DFT results

DFT-r2SCAN gives orthorhombic Al2O3 [Cmc21] a rigidity modulus of 48 GPa and a Young's modulus E of 123 GPa. In experiments on Al2O3 (R-3c), the shear modulus is 162 GPa (isotropic average) and the Young's modulus is 390 GPa (99.5% Al2O3 ceramic).

DFT-r2SCAN gives Pd2Ga2O7 [C2/m] a rigidity modulus of 55 GPa and a Young's modulus E of 141 GPa.

DFT-PBEsol gives trigonal MgSi10C10 [P3m1] a rigidity modulus of 170 GPa and a Young's modulus E of 398 GPa.

DFT-r2SCAN predicts that orthorhombic PbPt2O6 [Pbcn] has a rigidity modulus of 74 GPa and a Young's modulus E of 197 GPa.

DFT-r2SCAN gives tetragonal TlCu2Se2 [I4/mmm] a rigidity modulus of 18 GPa and a Young's modulus E of 46 GPa.

DFT-r2SCAN predicts that ZrTaB4 [R-3m] has a rigidity modulus of 241 GPa and a Young's modulus E of 556 GPa.

DFT-r2SCAN predicts that orthorhombic RbWSbO6 [Ima2] has a rigidity modulus of 73 GPa and a Young's modulus E of 178 GPa.

r²SCAN+U predicts that monoclinic Sr2Cu(PO4)2 [C2/m] has a rigidity modulus of 31 GPa and a Young's modulus E of 82 GPa.

r²SCAN+U predicts that orthorhombic Tl2NiMnO6 [Ibca] has a rigidity modulus of 53 GPa and a Young's modulus E of 142 GPa.

DFT-r2SCAN predicts that orthorhombic TaW3B4 [Imm2] has a rigidity modulus of 221 GPa and a Young's modulus E of 545 GPa.

DFT-r2SCAN predicts that tetragonal CrNb2O6 [P42/mnm] has a rigidity modulus of 109 GPa and a Young's modulus E of 284 GPa.

DFT-r2SCAN gives tetragonal CrSi2 [I4/mmm] a rigidity modulus of 191 GPa and a Young's modulus E of 442 GPa. When CrSi2 (P6222) is measured, the shear modulus is 147 GPa and the Young's modulus is 347 GPa.

DFT-r2SCAN predicts that trigonal SrCaMg4BiSb3 [P3m1] has a rigidity modulus of 28 GPa and a Young's modulus E of 69 GPa.

r²SCAN+rVV10 predicts that monoclinic IrSiS [P21/c] has a rigidity modulus of 104 GPa and a Young's modulus E of 261 GPa.

r²SCAN+U gives orthorhombic GaCrF6 [Imma] a rigidity modulus of 44 GPa and a Young's modulus E of 109 GPa.

DFT-r2SCAN gives monoclinic ZrRhSn [Cm] a rigidity modulus of 62 GPa and a Young's modulus E of 161 GPa.

DFT-r2SCAN predicts that C15 TaV2 has a rigidity modulus of 31 GPa and a Young's modulus E of 89 GPa. Experimentally, it has a shear modulus of 47.8 GPa (10 K, resonant ultrasound spectroscopy). Experimentally, TaV2 (alloy, Im-3m) has a Young's modulus of 143.8 GPa (295 K, resonant ultrasound spectroscopy).

DFT-PBEsol gives Ru6Ag6ZnAlGe2Si2 [P4mm] a rigidity modulus of 71 GPa and a Young's modulus E of 188 GPa.

DFT-r2SCAN gives rhombohedral Si13C12N [R3] a rigidity modulus of 186 GPa and a Young's modulus E of 439 GPa.

r²SCAN+rVV10 gives triclinic AcBi2 [P-1] a rigidity modulus of 21 GPa and a Young's modulus E of 55 GPa.

DFT-r2SCAN gives rhombohedral Ni3Be3P [R3m] a rigidity modulus of 91 GPa and a Young's modulus E of 233 GPa.

DFT-r2SCAN predicts that tetragonal LaCuAsO [P4/nmm] has a rigidity modulus of 42 GPa and a Young's modulus E of 108 GPa.

DFT-PBEsol gives triclinic CaGa3AlThN6 [P1] a rigidity modulus of 57 GPa and a Young's modulus E of 153 GPa.

DFT-r2SCAN predicts that Ni5Ir [C2/m] has a rigidity modulus of 106 GPa and a Young's modulus E of 277 GPa.

r²SCAN+rVV10 gives tetragonal Li5Sn2Bi [P4/mmm] a rigidity modulus of 20 GPa and a Young's modulus E of 51 GPa.

r²SCAN+rVV10 predicts that rhombohedral CaPb4Se5 [R-3m] has a rigidity modulus of 31 GPa and a Young's modulus E of 77 GPa.

DFT-r2SCAN predicts that tetragonal inverse spinel Mg2SnO4 has a rigidity modulus of 75 GPa and a Young's modulus E of 192 GPa.

DFT-r2SCAN gives delafossite YCuO2 [R-3m] a rigidity modulus of 37 GPa and a Young's modulus E of 101 GPa.

DFT-r2SCAN gives SrAgInP2 [P3m1] a rigidity modulus of 29 GPa and a Young's modulus E of 73 GPa.

r²SCAN+rVV10 gives monoclinic MgTeBr [P2/m] a rigidity modulus of 20 GPa and a Young's modulus E of 52 GPa.

DFT-r2SCAN gives LiSrBi [Pnma] a rigidity modulus of 25 GPa and a Young's modulus E of 60 GPa.

DFT-r2SCAN predicts that monoclinic YC7 [C2/m] has a rigidity modulus of 91 GPa and a Young's modulus E of 224 GPa.